DFT results

PBEsol run on YWN3 in R3c, -2% uniaxial strain along [11-20] finished: volume per atom = 11.9 Å3/atom
r2SCAN run on cobalt tin silicide CoSnSi in P21/m, monoclinic finished: volume per atom = 15.6 Å3/atom
r²SCAN+rVV10 run on Ca3In2Sn in Cmmm finished: volume per atom = 27.8 Å3/atom
HSE06 run on platinum palladium silicide PtPdSi4 in P4/mmm, tetragonal finished: volume per atom = 15.8 Å3/atom
r2SCAN run on zirconium vanadium carbide ZrV2C in Cmcm, orthorhombic finished: volume per atom = 12.8 Å3/atom
r2SCAN run on Mg-Ti-Cu-Pt compound MgTiCuPt in F-43m, cubic finished: volume per atom = 15.0 Å3/atom
LDA run on cesium potassium magnesium antimonide CsKMg2Sb2 in P4mm, tetragonal finished: volume per atom = 32.1 Å3/atom
HISS+SOC run on Pt-Pd-Ga compound Pt2PdGa in P4/mmm, tetragonal finished: volume per atom = 14.6 Å3/atom
PET-OMat-S (machine-learned potential) run on Ni-Cu-Ag compound NiCuAg2 in C2/m, monoclinic finished: volume per atom = 14.5 Å3/atom
HSE06 run on Sc-Ag-Ga compound Sc3AgGa2 in P4/mmm, tetragonal finished: volume per atom = 19.3 Å3/atom
HSE06 run on KLaGe2O6 in Imm2 finished: volume per atom = 10.9 Å3/atom
PBEsol+D3(BJ) run on Sr4GeTeI2 in P2/m, monoclinic, under uniaxial strain of -1.5% in the [100] direction finished: volume per atom = 34.7 Å3/atom
PBEsol run on rock-salt ZnO in Fm-3m, -1% uniaxial strain along [111] finished: volume per atom = 9.7 Å3/atom [expt.: unstrained ZnO (P63mc): volume 11.90 Å³/atom (293 K, diffraction)]
MS1 run on AgSF6 in Fm-3m, cubic finished: volume per atom = 17.1 Å3/atom
LDA run on vanadium nickel silicide V2NiSi2 in Immm, orthorhombic finished: volume per atom = 12.1 Å3/atom
PBEsol+D3(BJ) run on magnesium mercury telluride MgHg2Te3 in Imm2, orthorhombic, at 4 GPa (remark: doubtful: it relaxed to a cell whose proportions differ from the given one's by over 8%) finished: volume per atom = 30.7 Å3/atom
PBEsol run on lead hafnium oxide PbHfO3 in R3m, rhombohedral finished: volume per atom = 14.2 Å3/atom [expt.: PbHfO3 (Pbam): volume 14.10 Å³/atom (100 K, diffraction)]
HSE06 run on MgCdHg2S4 in Cm finished: volume per atom = 25.0 Å3/atom
r2SCAN run on Ca3GeO5 in P-43m, cubic finished: volume per atom = 14.3 Å3/atom
PET-OMAD-S (machine-learned potential) run on MgBe3S2Te2 in R3m, rhombohedral finished: volume per atom = 20.1 Å3/atom
HISS run on W-Cu-Ni compound WCu2Ni in I4/mmm, tetragonal finished: volume per atom = 12.1 Å3/atom
r²SCAN+D3(BJ) run on CuAu-ordered CuAlSe2 finished: volume per atom = 21.1 Å3/atom [expt.: CuAlSe2 (I-42d): volume 21.54 Å³/atom (diffraction)]
GFN1-xTB (tight binding) run on SiGe in P4322, tetragonal, under uniaxial strain of +1.2% in the [001] direction finished: volume per atom = 23.2 Å3/atom
mBEEF run on In-Au-Sn compound In2Au2Sn in P-3m1, trigonal finished: volume per atom = 23.3 Å3/atom